Computed values

formula, space group, functional, result, expt.
AlGaSrS4, P4/nbm, vdW-DF3-opt1, atomic volume 22.9 Å³/atom, -
zinc-blende BN, -, AFQMC, atomisation energy per atom 6.784 eV atom⁻¹, cohesive energy 6.76 eV per atom (with the zero-point energy taken out)